Simulation summary

Formula, Space group, Case, Method, Remark, Average volume per atom [A^3/atom], lab value
hexagonal V4ZnAlC2, "P-6m2, No. 187", -, r2SCAN+D3(BJ), -, 11.6, -
GdLu5N6, C2/m, -, SevenNet-l3i5 (machine-learned potential), -, 13.8, -
monoclinic NaAuTeSe2, "C2/c, No. 15", -, PBEsol+D3, doubtful: it relaxed to a cell whose proportions differ from the given one's by over 8%, 24.6, -
tetragonal La2Pt2Pd4B, "I4/mmm, No. 139", biaxially strained by +2% in the (001) plane, PET-MAD-S 1.6 (machine-learned potential), -, 17.8, -
cubic zirconium oxide, "Fm-3m, No. 225", -, r2SCAN-L, -, 11.0, volume 11.34 Å³/atom (diffraction)
CoNiZrSi2, F222, -, PET-OMat-S (machine-learned potential), -, 13.7, -
ZrTaNi4Te6, Pm, -, rev-vdW-DF2, -, 23.1, -
Ru3Ni2Cu, P4mm, -2.25% biaxial strain in the (001) plane, PET-OMAD-S (machine-learned potential), -, 12.0, -
monoclinic Rb4TiVF10, "C2/m, No. 12", -, GGA-PBEsol, -, 18.3, -
orthorhombic Sr2CuF6, "Cmce, No. 64", uniaxial [100] strain of -0.5%, GGA-PBEsol, -, 14.8, unstrained Sr2CuF6 (Cmce): volume 14.88 Å³/atom (diffraction)
PdNi5Te6Se2, R3m, +1% biaxial strain in the (0001) plane, SevenNet-0 (machine-learned potential), -, 21.6, -
orthorhombic Sc3AsSeS, "Imm2, No. 44", biaxially strained by -1% in the (001) plane, MS-B86bl, -, 19.6, -